PET-OMat-S (machine-learned potential) run on Be₂CuScTe₄ (I-42m) finished: volume = 27 Å^3/atom
AM05 run on LuIr (P63/mmc) finished: volume = 21 Å^3/atom [experiment: LuIr (Pm-3m): volume 18.46 Å³/atom (diffraction)]
DFT-LDA run on Ba3Sc2ZrS5O4 (P1) finished: theoretical Eg = 1.6 eV
DFT (PBEsol) run on LaWN3 (Cmcm) finished: conduction-band effective mass = 1.01 mₑ
N12 run on AgAuAl₂S₄ (I-4) (remark: doubtful) finished: hole eff. mass (directional harmonic avg.) = 0.933 mₑ
HSE06 hybrid DFT run on Mn₂Fe₂HfZrSi₄ (C222) finished: volume = 15 Å^3/atom
MACE-MPA-0 (machine-learned potential) run on NaVI₃ (P6₃/mmc) (remark: not the ground state) finished: wavenumber of the lowest-lying optical phonon at the Brillouin zone centre (negative if imaginary) = -68.84 cm^-1
DFT (PBEsol) run on Cs₃KPt₂H₄ (P-4m2) finished: hole eff. mass (directional harmonic avg.) = 3.819 mₑ, C11 = 31.70 GPa, C12 = 12.37 GPa, C13 = 7.24 GPa, C33 = 16.92 GPa
SCAN+rVV10 run on CoC₂N₂S₂ (C2/m), at 2 GPa finished: largest local magnetic moment (spin contribution) = 2.526 μB [experiment: CoC2N2S2 (C2/m) at ambient pressure: ordered moment 3.02 μB (for Co, 1.5 K, neutron powder diffraction)]
HSE06 hybrid DFT run on Cd₃HgSe₃Te (Cm) finished: volume = 31 Å^3/atom
DFT (PBEsol) run on Sr₄SbTe₂Cl (I4/mmm), -1.2% biaxial strain parallel to (100) finished: volume = 34 Å^3/atom
rVV10 run on GeBi₂STe₃ (R3m) (remark: doubtful: the gap is so narrow that the bands may be inverted) finished: hole eff. mass (directional harmonic avg.) = 0.189 mₑ